CdTe (cadmium(II) telluride), (110) slab, 9.4 Å thick film by HSE06@PBE → calculated bandgap energy 2.04 eV; vs lab value: bulk CdTe (F-43m): band gap = 1.5 eV (bulk)
Au2Ge in I41/amd, #141 by r²SCANh → calculated bandgap energy 0.00 eV
TlInZr2O6 in Amm2, #38 by PBE0@PBE → calculated bandgap energy 4.70 eV
Sr2ZrSnO6 in I4/m by PBE0@PBE → calculated bandgap energy 6.79 eV
alpha-germanium(II) selenide, isolated sheet, thickness 1 layer by HSE03 → calculated bandgap energy 1.44 eV; vs lab value: GeSe (Pnma): band gap = 1.26 eV (nanostructure, 4 layers, diffuse reflectance)
SnSiO4 in P2, #3 by DFT-PBE → calculated bandgap energy 2.65 eV
CeIr2P2 in P4/nmm, (100) surface, 8.2 Å film by DFT-PBEsol → calculated bandgap energy 0.00 eV
wurtzite gallium monophosphide(10-10) surface in P63mc, #186, 6.6 Å thick film by DFT-PBEsol → calculated bandgap energy 1.41 eV; vs lab value: GaP (P63mc): band gap = 2.19 eV (nanostructure, film, 10 K, photoluminescence excitation)
RhCu3 in Cmmm, #65 by DFT (LDA) → calculated bandgap energy 0.00 eV
YPO4 (yttrium(III) phosphate), (100) surface slab, around 10 angstroms thick, outermost oxygen swapped out for selenium by WC → calculated bandgap energy 1.89 eV
CsNa2 in P63/mmc, #194 by MS2 → calculated bandgap energy 0.00 eV
HfMoN2O2 in C2/m, #12 by DFT-PBEsol → calculated bandgap energy 0.69 eV
InGaS2 in P-3m1, #164 by optB88-vdW → calculated bandgap energy 0.92 eV
BiSbSe3 in R3m, #160 by r²SCAN+rVV10 (remark: doubtful: the gap is so narrow that the bands may be crossed or inverted) → calculated bandgap energy 0.13 eV
IrPtO4 in Cmmm, (100) surface, 12.9 Å film by DFT-PBE → calculated bandgap energy 0.00 eV
BaSrHf2O6 in P4/mmm, #123 by hybrid DFT (HSE06) → calculated bandgap energy 5.25 eV
B2AsSb(11-20) surface in R3m, #160, 5.4 Å thick film by DFT-PBE → calculated bandgap energy 0.00 eV
InAl3As4 in P-43m, #215 by DFT (LDA) → calculated bandgap energy 1.40 eV
Hg3STe2 in P3m1, #156 by rSCAN → calculated bandgap energy 0.00 eV
ZrSi2N4 in Pm, #6 by PBE0 → calculated bandgap energy 4.04 eV
delafossite silver indium oxide in R-3m, #166 by PBE+D3 → calculated bandgap energy 0.17 eV; vs lab value: optical gap = 2.1 eV (from a Tauc plot, at an unstated temperature, by diffuse reflectance, on a powder)
SrSi2 (strontium disilicide) in P-3m1, #164, (11-20) slab, 5.9 Å thick film by DFT-PBE → calculated bandgap energy 0.00 eV; vs lab value: bulk SrSi2 (P4332): band gap = 0.04 eV (polycrystal, electrical transport)
BiSb3S3Te3 in Cm, #8, isolated sheet, 2-layer slab by HSE06@PBE → calculated bandgap energy 0.70 eV
Ru2PSb(100) surface in Pmn21, #31, 6.3 Å thick film by DFT-PBE → calculated bandgap energy 0.00 eV